Relaxed structures from a DFT study of B on Se's site in Bi2Se3 (R-3m)

They can include metastable forms and reference structures, such as a clean host or a free molecule. Learned potentials proposed many of the starting structures, and made any amorphous part.

A periodic cell (BBi38Se56, charge +5), relaxed in r2SCAN+rVV10:
95
Lattice="-4.1447 9.5717 -9.76 -14.5063 3.5894 0 -4.1447 11.9646 9.76" pbc="T T T"
Bi -16.532 11.912 -7.904
Bi -8.469 12.055 -7.929
Bi -12.467 12.019 -7.845
Se -14.626 10.802 -6.314
Se -10.42 10.809 -6.298
Se -12.454 14.418 -6.295
Se -8.305 14.408 -6.287
Se -4.198 7.57 -6.128
Se -5.932 10.597 -6.133
Se -16.969 14.172 -6.123
B -4.208 9.576 -5.545
Se -10.432 5.938 -3.496
Se -6.283 5.954 -3.477
Se -16.589 9.571 -3.493
Se -12.459 9.597 -3.522
Se -8.359 9.584 -3.502
Se -4.171 9.587 -3.452
Se -14.504 13.18 -3.506
Se -10.351 13.215 -3.509
Se -6.244 13.225 -3.492
Se -16.595 16.794 -3.498
Se -12.457 16.775 -3.505
Se -8.307 16.881 -3.49
Bi -8.349 4.742 -1.982
Bi -14.514 8.374 -1.97
Bi -6.296 8.364 -1.967
Bi -12.426 12.007 -1.975
Bi -8.287 11.959 -1.988
Bi -12.456 19.139 -1.952
Bi -8.306 19.165 -2.037
Bi -4.117 4.845 -1.922
Bi -10.455 8.455 -1.901
Bi -16.441 11.933 -1.874
Bi -14.534 15.578 -1.935
Bi -10.433 15.58 -1.94
Bi -6.203 15.606 -1.942
Bi -18.654 15.713 -1.889
Bi -16.566 19.166 -1.944
Se -14.517 10.78 -0.062
Se -10.403 3.601 0.011
Se -2.115 3.599 -0.014
Se -12.459 7.163 -0.017
Se -8.371 7.154 0.036
Se -4.182 7.188 -0.049
Se -10.38 10.757 -0.033
Se -6.235 10.759 -0.049
Se -16.6 14.377 -0.039
Se -12.427 14.38 -0.029
Se -18.673 17.969 -0.041
Se -14.502 17.966 -0.01
Se -10.352 17.97 0.008
Se -20.739 21.554 0.001
Se -16.583 21.574 -0.01
Se -12.448 21.581 0.011
Se -6.197 3.577 0.089
Se -8.304 14.433 0.069
Bi -10.241 6.079 1.822
Bi -8.31 16.583 1.812
Bi -14.55 6.109 1.856
Bi -16.637 9.611 1.868
Bi -12.383 9.582 1.897
Bi -8.258 9.64 1.933
Bi -4.137 9.608 1.909
Bi -6.203 13.117 1.944
Bi -14.533 13.165 1.916
Bi -12.453 16.711 1.867
Bi -16.558 16.751 1.923
Bi -18.68 20.32 1.91
Bi -10.513 20.282 1.864
Bi -14.584 20.379 1.878
Bi -6.201 6.066 1.986
Bi -10.402 13.142 1.964
Se -14.533 8.32 3.414
Se -10.352 8.4 3.449
Se -6.226 15.523 3.441
Se -12.421 19.172 3.438
Se -6.213 8.444 3.496
Se -12.473 11.943 3.48
Se -16.583 11.969 3.456
Se -8.296 11.979 3.499
Se -10.366 15.52 3.462
Se -18.626 15.55 3.48
Se -14.503 15.556 3.465
Se -16.597 19.161 3.468
Se -6.244 10.768 6.207
Se -16.557 14.348 6.189
Se -18.657 17.958 6.187
Se -14.513 10.766 6.252
Se -10.36 10.781 6.255
Se -12.422 14.347 6.253
Se -8.213 14.319 6.288
Bi -6.234 13.164 7.73
Bi -16.593 16.75 7.697
Bi -10.379 13.114 7.832
Bi -14.516 13.153 7.789

A periodic cell (BBi20Se29, charge +5), relaxed in r2SCAN+rVV10:
50
Lattice="-10.3616 3.5894 0 -4.1447 -4.7858 -9.76 -6.217 -5.9823 9.76" pbc="T T T"
Bi -8.211 -2.291 -7.784
Bi -12.405 -2.352 -7.742
Bi -6.129 -5.924 -7.518
Se -10.42 -3.423 -6.222
Se -6.14 -3.446 -6.155
Se -12.346 0.058 -6.238
Se -14.426 -3.612 -6.112
Se -14.459 -1.373 -3.708
Se -6.276 -1.054 -3.65
Se -8.26 -4.717 -3.469
Se -16.593 -4.813 -3.443
Se -12.378 -4.731 -3.417
Se -10.259 -1.079 -3.435
Bi -4.062 -2.376 -2.79
Bi -6.198 -5.955 -1.981
Bi -18.58 -5.922 -1.954
Bi -10.252 1.259 -2.028
Bi -10.291 -5.9 -1.896
Bi -12.421 -2.387 -1.901
Bi -8.225 -2.31 -1.897
Bi -14.402 -5.978 -1.816
B -4.063 -2.349 -0.309
Se -16.532 -7.16 0.036
Se -12.397 -7.209 -0.003
Se -8.181 -7.104 0.005
Se -14.419 -3.519 0.029
Se -10.279 -3.5 -0.013
Se -5.801 -3.359 -0.034
Se -4.069 -0.342 -0.039
Se -8.239 0.051 0.02
Se -12.687 0.268 -0.034
Bi -12.395 -4.743 1.823
Bi -16.54 -4.758 1.907
Bi -10.269 -8.342 1.989
Bi -8.2 -4.793 1.964
Bi -10.308 -1.202 2.036
Bi -6.252 -1.084 2.039
Bi -14.395 -1.234 2.127
Se -14.421 -5.952 3.44
Se -10.241 -5.996 3.419
Se -6.146 -5.957 3.543
Se -8.314 -2.351 3.538
Se -12.308 -2.461 3.572
Se -4.069 -2.282 3.603
Se -8.059 -7.092 5.979
Se -6.145 -3.505 6.226
Se -14.364 -3.582 6.279
Se -10.183 -3.632 6.354
Bi -8.128 -4.75 7.715
Bi -12.38 -4.784 7.921

A periodic cell (BBi38Se56, charge +5), relaxed in r2SCAN+rVV10:
95
Lattice="-4.1447 9.5717 -9.76 -14.5063 3.5894 0 -4.1447 11.9646 9.76" pbc="T T T"
Bi -12.462 12.004 -7.872
Bi -16.586 11.972 -7.734
Bi -8.3 11.981 -7.727
Bi -6.229 8.382 -7.485
Se -14.607 10.811 -6.308
Se -8.304 14.322 -6.312
Se -12.45 14.351 -6.306
Se -10.428 10.854 -6.216
Se -16.558 14.38 -6.226
Se -4.116 7.136 -6.135
Se -6.233 10.837 -6.13
Se -12.435 16.555 -3.699
Se -10.43 5.938 -3.454
Se -4.166 9.574 -3.473
Se -14.514 13.188 -3.453
Se -6.237 13.195 -3.453
Se -16.578 16.741 -3.476
Se -6.228 5.945 -3.431
Se -16.591 9.588 -3.446
Se -12.469 9.608 -3.445
Se -8.328 9.589 -3.444
Se -10.362 13.213 -3.43
Se -8.286 16.812 -3.437
Bi -12.454 19.124 -2.781
Bi -8.236 19.131 -2.072
Bi -12.39 4.815 -1.976
Bi -16.6 19.139 -1.966
Bi -8.259 4.762 -1.864
Bi -4.107 4.809 -1.881
Bi -14.515 8.404 -1.892
Bi -10.383 8.416 -1.891
Bi -6.239 8.374 -1.944
Bi -16.599 11.981 -1.92
Bi -12.442 11.974 -1.898
Bi -8.265 11.986 -1.91
Bi -18.659 15.548 -1.945
Bi -14.523 15.525 -1.947
Bi -10.411 15.527 -1.888
Bi -6.194 15.549 -1.862
B -12.407 19.159 -0.28
Se -6.231 3.521 -0.007
Se -2.094 3.488 -0.013
Se -10.414 3.572 0.005
Se -12.47 7.139 -0.002
Se -8.31 7.159 -0.008
Se -4.143 7.166 0.001
Se -10.386 10.742 -0.002
Se -14.521 10.767 0.005
Se -6.203 10.775 -0.004
Se -16.552 14.418 -0.015
Se -12.428 14.413 0.044
Se -8.327 14.399 0.011
Se -18.619 17.985 -0.018
Se -14.136 18.154 0.01
Se -10.665 18.186 -0.038
Se -12.4 21.159 -0.044
Se -16.547 21.51 0.027
Se -20.804 21.576 -0.005
Bi -10.384 5.983 1.919
Bi -6.271 5.969 1.897
Bi -16.599 9.543 1.852
Bi -8.292 9.542 1.887
Bi -4.142 9.532 1.886
Bi -12.413 9.562 1.889
Bi -14.54 13.123 1.912
Bi -10.385 13.121 1.931
Bi -6.266 13.134 1.859
Bi -18.716 20.341 1.855
Bi -14.501 5.995 2.024
Bi -16.62 16.732 1.968
Bi -8.304 16.729 2.017
Bi -12.423 16.635 2.105
Bi -14.607 20.417 2.105
Se -14.514 8.284 3.441
Se -6.191 8.352 3.425
Se -16.584 11.892 3.435
Se -8.261 11.946 3.43
Se -18.619 15.581 3.425
Se -6.273 15.571 3.436
Se -10.353 8.376 3.454
Se -12.468 11.937 3.456
Se -14.545 15.511 3.517
Se -16.684 19.178 3.496
Se -10.312 15.456 3.562
Se -12.42 19.164 3.636
Se -6.102 10.826 5.997
Se -10.53 10.856 6.044
Se -18.662 17.996 6.244
Se -14.486 10.737 6.316
Se -16.523 14.308 6.251
Se -12.408 14.322 6.337
Se -8.223 14.319 6.325
Bi -6.187 13.215 7.707
Bi -14.497 13.148 7.895
Bi -10.4 13.121 7.851

A periodic cell (BBi20Se29, charge +5), relaxed in r2SCAN+rVV10 with forces of up to 0.11 eV/Å left:
50
Lattice="-10.3616 3.5894 0 -4.1447 -4.7858 -9.76 -6.217 -5.9823 9.76" pbc="T T T"
Bi -8.179 -2.249 -7.781
Bi -12.338 -2.319 -7.743
Bi -6.112 -5.919 -7.428
Se -10.36 -3.501 -6.302
Se -12.321 0.101 -6.198
Se -14.341 -3.589 -6.111
Se -6.18 -3.425 -6.104
Se -14.592 -1.408 -3.639
Se -6.368 -1.12 -3.61
Se -16.633 -4.86 -3.465
Se -8.244 -4.756 -3.491
Se -10.281 -1.155 -3.525
Se -12.366 -4.685 -3.446
Bi -4.619 -2.68 -2.252
Bi -18.615 -5.989 -2
Bi -12.433 -2.342 -1.972
Bi -9.951 1.067 -1.98
Bi -6.289 -6.064 -1.905
Bi -10.288 -5.869 -1.921
Bi -8.324 -2.411 -1.893
Bi -14.441 -5.871 -1.828
B -2.62 -1.508 -1.045
Se -3.734 -0.149 -0.117
Se -12.377 0.437 -0.107
Se -16.512 -7.156 -0.016
Se -8.275 -7.184 0.009
Se -12.386 -7.075 0.027
Se -6.152 -3.575 -0.049
Se -14.402 -3.491 0.028
Se -10.335 -3.486 0.001
Se -8.091 0.022 0.003
Bi -8.238 -4.802 1.893
Bi -16.534 -4.742 1.887
Bi -12.372 -4.68 1.919
Bi -6.11 -1.192 1.932
Bi -14.44 -1.164 2.009
Bi -10.202 -1.138 2.004
Bi -10.292 -8.309 2.094
Se -10.238 -5.977 3.535
Se -14.437 -5.916 3.459
Se -6.134 -5.925 3.486
Se -12.328 -2.315 3.497
Se -8.187 -2.329 3.46
Se -4.062 -2.326 3.625
Se -14.257 -3.61 6.175
Se -10.239 -3.427 6.199
Se -6.072 -3.423 6.154
Se -8.187 -7.129 6.848
Bi -8.176 -4.362 7.699
Bi -12.267 -4.739 7.777

A periodic cell (BBi20Se29, charge +5), relaxed in r2SCAN+rVV10:
50
Lattice="-10.3616 3.5894 0 -4.1447 -4.7858 -9.76 -6.217 -5.9823 9.76" pbc="T T T"
Bi -8.36 -2.376 -7.835
Bi -12.558 -2.358 -7.418
Se -6.371 -3.546 -6.251
Se -10.455 -3.547 -6.162
Se -12.531 0.118 -6.094
Se -14.696 -3.64 -6.044
Se -6.216 -1.397 -3.621
Se -12.566 -4.803 -3.469
Se -16.657 -4.704 -3.519
Se -8.392 -4.706 -3.473
Se -14.571 -1.27 -3.499
Se -10.517 -1.254 -3.526
Bi -18.708 -5.593 -1.992
Bi -8.379 -2.37 -1.969
Bi -10.727 1.004 -2.003
Bi -14.538 -5.973 -1.938
Bi -10.445 -5.886 -1.886
Bi -6.298 -5.889 -1.917
Bi -12.579 -2.457 -1.874
Bi -4.194 -2.53 -1.935
Se -16.976 -7.36 -0.085
Se -4.095 -0.034 -0.07
Se -8.295 0.372 -0.111
Se -12.54 -7.204 -0.036
Se -8.383 -7.09 0.038
Se -14.64 -3.658 -0.021
Se -10.374 -3.525 0.026
Se -6.284 -3.536 0.034
Se -12.533 -0.043 0.034
Bi -12.531 -4.823 1.846
Bi -8.336 -4.721 1.914
Bi -14.591 -1.246 1.924
Bi -6.265 -1.138 1.916
Bi -10.437 -8.357 1.992
Bi -16.699 -4.719 2.071
Bi -10.51 -1.229 2.059
Bi -2.113 -1.225 2.064
Se -10.447 -6.046 3.418
Se -14.563 -5.964 3.466
Se -12.498 -2.45 3.525
Se -8.316 -2.326 3.475
Se -4.193 -2.335 3.463
Se -6.242 -5.979 3.555
Se -6.223 -3.405 6.113
Se -8.421 -7.212 6.186
Se -10.032 -3.68 6.165
Se -14.564 -3.568 6.879
Bi -11.896 -5.147 7.591
Bi -8.081 -4.798 7.691
B -13.914 -3.944 8.729

A periodic cell (BBi20Se29, charge +4, atomic moments summing to 0.6 μB), relaxed in r2SCAN+rVV10 with forces of up to 0.12 eV/Å left:
50
Lattice="-10.3616 3.5894 0 -4.1447 -4.7858 -9.76 -6.217 -5.9823 9.76" pbc="T T T"
Bi -5.922 -5.825 -7.763
Bi -12.489 -2.393 -7.829
Bi -8.249 -2.383 -7.593
Se -14.458 -3.641 -6.193
Se -10.456 -3.544 -6.227
Se -12.381 -0.117 -6.23
Se -6.12 -3.564 -6.078
Se -8.316 -4.802 -3.479
Se -12.424 -4.712 -3.453
Se -14.504 -1.202 -3.458
Se -6.216 -1.227 -3.495
Se -16.54 -4.846 -3.399
Se -10.311 -1.118 -3.387
Bi -10.36 -6.001 -1.998
Bi -4.131 -2.39 -2.004
Bi -18.553 -6.033 -1.918
Bi -6.245 -5.939 -1.897
Bi -8.282 -2.427 -1.892
Bi -12.436 -2.327 -1.879
Bi -10.303 1.214 -1.919
Bi -14.428 -5.743 -1.761
Se -3.794 0.221 -0.155
Se -12.454 -7.548 -0.106
Se -8.281 -7.237 -0.024
Se -10.393 -3.627 -0.028
Se -6.09 -3.541 -0.007
Se -8.235 -0.076 0.013
Se -16.46 -7.205 0.07
Se -14.5 -3.522 0.105
Se -12.408 0.047 0.096
Bi -8.276 -4.823 1.611
Bi -16.595 -4.925 1.874
Bi -10.39 -1.2 1.926
Bi -14.38 -1.016 1.944
Bi -10.297 -8.617 2.006
Bi -12.468 -4.71 2.032
Bi -6.19 -1.169 2.021
Se -10.243 -6.027 3.346
Se -6.219 -5.986 3.332
Se -8.227 -2.435 3.427
Se -3.925 -2.182 3.431
Se -14.505 -5.944 3.566
Se -12.363 -2.414 3.564
Bi -7.963 -4.96 5.305
Se -8.178 -7.586 6.115
Se -5.754 -3.474 6.096
Se -14.453 -3.646 6.273
Se -10.07 -3.668 6.927
Bi -12.558 -4.934 7.923
B -9.403 -4.106 8.735

A periodic cell (BBi20Se29, charge +4, atomic moments summing to 0.7 μB), relaxed in r2SCAN+rVV10:
50
Lattice="-10.3616 3.5894 0 -4.1447 -4.7858 -9.76 -6.217 -5.9823 9.76" pbc="T T T"
Bi -8.22 -2.294 -7.779
Bi -12.408 -2.344 -7.733
Se -14.441 -3.637 -6.163
Se -6.155 -3.472 -6.157
Se -10.424 -3.44 -6.233
Se -12.368 0.063 -6.2
Se -14.485 -1.512 -3.614
Se -6.427 -0.982 -3.597
Se -16.611 -4.826 -3.396
Se -12.371 -4.75 -3.405
Se -8.253 -4.709 -3.45
Se -10.306 -1.045 -3.383
Bi -4.086 -2.37 -3.022
Bi -10.265 1.285 -1.966
Bi -6.205 -5.953 -1.925
Bi -18.597 -5.94 -1.929
Bi -10.289 -5.899 -1.885
Bi -12.436 -2.384 -1.86
Bi -8.235 -2.301 -1.868
Bi -14.394 -5.987 -1.81
B -4.068 -2.356 -0.571
Se -5.807 -3.351 -0.1
Se -4.052 -0.36 -0.117
Se -12.698 0.255 -0.12
Se -12.397 -7.18 0.026
Se -10.299 -3.543 0.028
Se -16.527 -7.132 0.068
Se -8.219 -7.127 0.056
Se -14.43 -3.548 0.056
Se -8.197 0.046 0.061
Bi -16.545 -4.749 1.938
Bi -12.386 -4.747 1.859
Bi -10.271 -8.348 1.994
Bi -8.188 -4.779 1.959
Bi -10.312 -1.204 2.006
Bi -6.219 -1.1 1.993
Bi -14.38 -1.202 2.071
Bi -1.984 -1.137 2.174
Se -10.229 -6.016 3.439
Se -14.444 -5.961 3.451
Se -6.114 -5.9 3.517
Se -8.289 -2.331 3.509
Se -12.314 -2.428 3.565
Se -4.021 -2.278 3.574
Se -7.911 -7.022 6.051
Se -6.121 -3.491 6.241
Se -14.363 -3.57 6.312
Se -10.151 -3.661 6.371
Bi -8.097 -4.758 7.755
Bi -12.368 -4.786 7.942

A periodic cell (BBi20Se29, charge +4, net moment 1 μB), relaxed in HSE06 with forces of up to 0.11 eV/Å left:
50
Lattice="-10.3616 3.5894 0 -4.1447 -4.7858 -9.76 -6.217 -5.9823 9.76" pbc="T T T"
Bi -12.491 -2.416 -8.015
Bi -8.456 -2.268 -8.01
Se -10.537 -3.509 -6.493
Se -5.857 -3.772 -6.215
Se -14.536 -3.202 -6.219
Se -12.791 -0.211 -6.201
B -14.511 -1.194 -5.598
Se -16.681 -4.894 -3.459
Se -12.411 -4.778 -3.502
Se -8.354 -4.803 -3.519
Se -14.516 -1.221 -3.51
Se -6.217 -1.175 -3.537
Se -10.353 -1.14 -3.472
Bi -18.757 -6.032 -2.068
Bi -14.477 -5.996 -1.984
Bi -10.382 -6.033 -2.032
Bi -6.384 -6.04 -1.969
Bi -12.311 -2.38 -2.005
Bi -8.208 -2.388 -1.967
Bi -4.137 -2.272 -1.979
Bi -10.375 1.264 -2.01
Se -8.249 -7.192 -0.102
Se -6.202 -3.606 -0.087
Se -12.429 0.002 -0.052
Se -8.29 -0.015 -0.064
Se -4.161 -0.004 -0.115
Se -16.504 -7.183 0.034
Se -12.47 -7.168 -0.025
Se -14.568 -3.625 0.041
Se -10.379 -3.516 -0.017
Bi -2.104 -1.22 1.735
Bi -10.367 -8.334 1.808
Bi -16.411 -4.619 1.796
Bi -10.356 -1.388 1.767
Bi -6.264 -1.213 1.8
Bi -12.412 -4.834 1.906
Bi -8.171 -4.815 1.855
Bi -14.409 -1.157 1.881
Se -10.314 -6.09 3.346
Se -4.042 -2.291 3.326
Se -14.518 -5.968 3.381
Se -6.14 -5.918 3.414
Se -12.38 -2.41 3.405
Se -8.278 -2.441 3.357
Se -8.283 -7.147 6.213
Se -14.543 -3.611 6.182
Se -6.211 -3.604 6.18
Se -10.275 -3.631 6.296
Bi -12.453 -4.797 7.74
Bi -8.254 -4.816 7.773

A periodic cell (BBi20Se29, charge +2, net moment 1 μB), relaxed in HSE06:
50
Lattice="-10.3616 3.5894 0 -4.1447 -4.7858 -9.76 -6.217 -5.9823 9.76" pbc="T T T"
Bi -12.451 -2.416 -7.959
Bi -8.315 -2.445 -7.939
Se -10.487 -3.599 -6.501
Se -14.52 -3.634 -6.388
Se -6.615 -3.806 -6.234
Se -12.126 -0.252 -6.241
Se -8.336 -4.888 -3.526
Se -12.473 -4.824 -3.519
Se -14.611 -1.309 -3.496
Se -10.362 -1.193 -3.45
Se -6.206 -1.232 -3.498
Se -16.59 -4.967 -3.419
Bi -10.39 -6.017 -2.079
Bi -14.52 -5.993 -1.96
Bi -6.23 -6.01 -2.022
Bi -8.301 -2.424 -1.973
Bi -10.336 1.207 -2.04
Bi -12.436 -2.447 -1.921
Bi -4.183 -2.434 -1.94
Se -16.636 -7.211 -0.087
Se -14.526 -3.598 -0.075
Se -10.373 -3.647 -0.132
Se -6.207 -3.64 -0.118
Se -8.274 -0.077 -0.106
Se -12.422 -0.046 -0.077
Se -4.132 -0.047 -0.129
Se -8.695 -7.459 0.184
Se -12.09 -7.446 0.198
B -10.386 -7.795 1.09
Bi -6.223 -1.239 1.737
Bi -14.511 -1.258 1.798
Bi -10.364 -1.212 1.815
Bi -16.567 -4.861 1.879
Bi -8.281 -4.764 1.9
Bi -12.426 -4.737 1.856
Bi -2.099 -1.251 1.868
Se -8.238 -2.398 3.342
Se -4.072 -2.407 3.309
Bi -10.394 -8.335 3.411
Se -14.477 -6.016 3.35
Se -6.227 -6.001 3.375
Se -12.449 -2.398 3.358
Se -10.36 -5.509 3.566
Se -14.496 -3.694 6.136
Se -6.21 -3.671 6.126
Se -8.287 -7.275 6.18
Se -10.213 -3.66 6.393
Bi -8.109 -4.959 7.697
Bi -14.666 -1.435 7.7
Bi -12.39 -4.829 7.798

A periodic cell (BBi20Se29, net moment 1 μB), relaxed in HSE06:
50
Lattice="-10.3616 3.5894 0 -4.1447 -4.7858 -9.76 -6.217 -5.9823 9.76" pbc="T T T"
Bi -8.24 -2.349 -7.883
Bi -12.348 -2.482 -7.755
Se -12.556 -0.066 -6.449
Se -10.323 -3.569 -6.325
Se -6.182 -3.551 -6.277
Se -14.302 -3.713 -6.149
Se -16.58 -4.751 -3.463
Se -6.23 -1.157 -3.454
Se -12.41 -4.772 -3.441
Se -8.277 -4.736 -3.445
Se -14.504 -1.158 -3.422
Se -10.413 -1.101 -3.341
Bi -18.556 -5.881 -2.008
Bi -10.306 -5.909 -1.965
Bi -14.474 -5.978 -1.914
Bi -4.199 -2.386 -1.93
Bi -12.383 -2.336 -1.909
Bi -8.367 -2.275 -1.928
Bi -6.225 -5.93 -1.841
Bi -10.649 1.611 -1.51
Se -12.456 -7.164 -0.081
Se -16.539 -7.186 0.011
Se -8.277 -7.178 -0.02
Se -14.572 -3.593 0.019
Se -10.347 -3.596 -0.009
Se -6.162 -3.56 -0.021
Se -8.303 -0.028 0.034
Se -3.4 0.011 0.016
B -1.248 0.001 -0.01
Se -12.438 -0.012 0.093
Bi -10.599 -8.845 1.531
Bi -8.335 -4.909 1.912
Bi -16.603 -4.82 1.887
Bi -12.375 -4.819 1.93
Bi -6.201 -1.292 1.932
Bi -10.32 -1.235 1.91
Bi -14.535 -1.261 1.961
Bi -1.892 -1.28 2.19
Se -10.342 -6.034 3.347
Se -14.489 -6 3.438
Se -12.423 -2.417 3.448
Se -8.184 -2.404 3.419
Se -6.249 -6.039 3.469
Se -4.201 -2.47 3.51
Se -10.488 -3.492 6.242
Se -6.003 -3.519 6.153
Se -8.262 -7.218 6.265
Se -14.533 -3.589 6.445
Bi -8.117 -4.733 7.553
Bi -12.461 -4.702 7.802

A periodic cell (BBi20Se29, charge -1, net moment 2 μB), relaxed in HSE06:
50
Lattice="-10.3616 3.5894 0 -4.1447 -4.7858 -9.76 -6.217 -5.9823 9.76" pbc="T T T"
Bi -12.612 -2.282 -8.051
Bi -8.328 -2.402 -7.839
Se -6.172 -3.614 -6.376
Se -14.492 -3.54 -6.373
Se -10.427 -3.532 -6.407
Se -12.459 -0.023 -6.388
Se -12.443 -4.793 -3.462
Se -14.502 -1.204 -3.451
Se -6.213 -1.207 -3.455
Se -16.651 -4.851 -3.37
Se -8.307 -4.797 -3.448
Se -10.37 -1.131 -3.363
Bi -14.531 -6 -1.943
Bi -10.381 -5.968 -1.918
Bi -6.225 -6.02 -1.918
Bi -12.412 -2.369 -1.937
Bi -8.317 -2.368 -1.931
Bi -4.169 -2.418 -1.897
Bi -18.824 -6.076 -1.742
Bi -10.354 1.423 -1.721
B -10.361 -10.765 -0.002
Se -16.556 -7.181 0
Se -12.427 -7.163 -0.002
Se -8.276 -7.155 -0.008
Se -14.523 -3.587 0.004
Se -10.358 -3.589 -0.002
Se -6.194 -3.591 -0.009
Se -12.44 -0.025 0.004
Se -8.29 -0.017 -0.001
Se -4.159 0.002 -0.004
Bi -10.361 -8.609 1.715
Bi -1.891 -1.104 1.738
Bi -16.547 -4.763 1.894
Bi -12.397 -4.813 1.928
Bi -8.305 -4.812 1.935
Bi -14.49 -1.161 1.914
Bi -10.335 -1.213 1.914
Bi -6.184 -1.183 1.937
Se -10.345 -6.046 3.361
Se -6.214 -5.977 3.448
Se -12.41 -2.383 3.444
Se -4.066 -2.328 3.366
Se -14.503 -5.973 3.45
Se -8.273 -2.387 3.458
Se -8.256 -7.158 6.385
Se -14.544 -3.567 6.372
Se -10.291 -3.646 6.401
Se -6.223 -3.64 6.37
Bi -12.386 -4.777 7.833
Bi -8.098 -4.902 8.051

A periodic cell (BBi20Se29, charge -2, net moment 1 μB), relaxed in HSE06 with forces of up to 0.11 eV/Å left:
50
Lattice="-10.3616 3.5894 0 -4.1447 -4.7858 -9.76 -6.217 -5.9823 9.76" pbc="T T T"
Bi -12.661 -2.272 -8.138
Bi -8.34 -2.427 -7.805
Se -6.151 -3.63 -6.396
Se -14.515 -3.531 -6.393
Se -12.461 -0.012 -6.408
Se -10.333 -3.576 -6.344
Se -12.445 -4.81 -3.473
Se -14.495 -1.203 -3.454
Se -6.213 -1.209 -3.466
Se -16.673 -4.842 -3.351
Se -8.285 -4.798 -3.435
Se -10.372 -1.178 -3.385
Bi -14.56 -6.009 -1.978
Bi -10.385 -5.982 -1.921
Bi -6.214 -6.018 -1.899
Bi -12.404 -2.377 -1.945
Bi -8.32 -2.37 -1.937
Bi -4.154 -2.408 -1.918
Bi -18.867 -6.11 -1.671
Bi -10.335 1.427 -1.662
Se -16.554 -7.193 -0.001
Se -12.413 -7.159 -0.011
Se -8.27 -7.143 -0.003
Se -14.516 -3.592 0.002
Se -10.358 -3.59 -0.002
Se -6.2 -3.588 -0.006
Se -12.446 -0.037 -0.001
Se -8.303 -0.022 0.008
Se -4.162 0.013 -0.003
Bi -10.38 -8.609 1.658
Bi -1.847 -1.07 1.666
Bi -16.561 -4.772 1.913
Bi -12.395 -4.811 1.934
Bi -8.312 -4.803 1.942
Bi -14.502 -1.163 1.895
Bi -10.33 -1.198 1.917
Bi -6.156 -1.172 1.973
Se -4.044 -2.338 3.347
Se -10.344 -6.001 3.382
Se -12.431 -2.381 3.431
Se -14.502 -5.972 3.462
Se -6.221 -5.977 3.451
Se -8.271 -2.37 3.469
Se -10.385 -3.602 6.337
Se -8.254 -7.169 6.405
Se -6.201 -3.649 6.389
Se -14.565 -3.55 6.392
Bi -12.374 -4.753 7.8
Bi -8.052 -4.91 8.137
B -16.576 -2.393 9.758

A periodic cell (BBi20Se29, charge +4, net moment 1 μB), relaxed in DD-RSH-CAM:
50
Lattice="-10.3616 3.5894 0 -4.1447 -4.7858 -9.76 -6.217 -5.9823 9.76" pbc="T T T"
Bi -12.493 -2.411 -8.018
Bi -8.449 -2.275 -8.003
Se -10.536 -3.507 -6.483
Se -5.86 -3.77 -6.204
Se -14.537 -3.203 -6.208
Se -12.789 -0.209 -6.191
B -14.511 -1.193 -5.591
Se -6.217 -1.177 -3.553
Se -16.68 -4.895 -3.475
Se -12.414 -4.775 -3.517
Se -8.351 -4.801 -3.535
Se -14.516 -1.222 -3.507
Se -10.353 -1.14 -3.485
Bi -18.758 -6.035 -2.076
Bi -14.479 -5.995 -1.989
Bi -10.382 -6.03 -2.039
Bi -6.381 -6.041 -1.969
Bi -12.31 -2.383 -2.001
Bi -8.21 -2.387 -1.973
Bi -4.138 -2.271 -1.981
Bi -10.374 1.266 -2.015
Se -8.254 -7.198 -0.103
Se -6.201 -3.608 -0.085
Se -12.428 0.003 -0.051
Se -8.292 -0.012 -0.064
Se -4.159 0.001 -0.114
Se -16.509 -7.183 0.032
Se -12.468 -7.167 -0.027
Se -14.568 -3.626 0.041
Se -10.375 -3.521 -0.015
Bi -2.1 -1.215 1.736
Bi -10.368 -8.338 1.809
Bi -16.419 -4.63 1.802
Bi -10.354 -1.376 1.774
Bi -6.261 -1.212 1.809
Bi -12.412 -4.83 1.912
Bi -8.176 -4.815 1.862
Bi -14.413 -1.159 1.889
Se -4.042 -2.288 3.34
Se -10.315 -6.09 3.359
Se -14.519 -5.971 3.394
Se -6.142 -5.923 3.426
Se -12.375 -2.405 3.421
Se -8.279 -2.439 3.371
Se -8.285 -7.15 6.197
Se -14.54 -3.615 6.163
Se -6.211 -3.604 6.161
Se -10.273 -3.632 6.282
Bi -12.452 -4.796 7.733
Bi -8.248 -4.817 7.768

A periodic cell (BBi20Se29, charge +2, net moment 1 μB), relaxed in DD-RSH-CAM:
50
Lattice="-10.3616 3.5894 0 -4.1447 -4.7858 -9.76 -6.217 -5.9823 9.76" pbc="T T T"
Bi -12.462 -2.414 -7.958
Bi -8.317 -2.444 -7.936
Se -10.49 -3.598 -6.492
Se -14.52 -3.636 -6.369
Se -6.618 -3.805 -6.219
Se -12.123 -0.254 -6.228
Se -8.336 -4.887 -3.542
Se -12.476 -4.822 -3.535
Se -14.611 -1.312 -3.508
Se -10.36 -1.194 -3.464
Se -6.208 -1.232 -3.509
Se -16.591 -4.971 -3.436
Bi -10.391 -6.017 -2.086
Bi -14.517 -5.996 -1.964
Bi -6.237 -6.015 -2.026
Bi -8.302 -2.425 -1.977
Bi -10.335 1.21 -2.041
Bi -12.436 -2.445 -1.927
Bi -4.181 -2.435 -1.943
Se -16.64 -7.209 -0.085
Se -10.371 -3.65 -0.131
Se -14.528 -3.6 -0.076
Se -6.209 -3.643 -0.117
Se -8.277 -0.073 -0.104
Se -12.42 -0.041 -0.075
Se -4.126 -0.045 -0.128
Se -8.693 -7.46 0.181
Se -12.091 -7.448 0.196
B -10.385 -7.799 1.089
Bi -6.22 -1.238 1.744
Bi -14.51 -1.255 1.805
Bi -10.363 -1.215 1.822
Bi -16.568 -4.858 1.883
Bi -8.279 -4.767 1.902
Bi -12.43 -4.739 1.857
Bi -2.09 -1.246 1.869
Se -4.069 -2.406 3.319
Bi -10.394 -8.336 3.422
Se -14.477 -6.015 3.365
Se -6.225 -5.999 3.393
Se -12.449 -2.398 3.372
Se -8.236 -2.398 3.356
Se -10.362 -5.507 3.574
Se -14.494 -3.695 6.122
Se -6.21 -3.669 6.11
Se -8.289 -7.278 6.169
Se -10.211 -3.662 6.38
Bi -8.106 -4.96 7.698
Bi -14.663 -1.431 7.694
Bi -12.391 -4.828 7.793
